How well do first-principles methods describe AgTaP2O6(P2O7) (P212121)?

Volume
- calculated, r2SCAN meta-GGA: 13.54 Å³/atom
- lab: 13.36 Å³/atom (diffraction)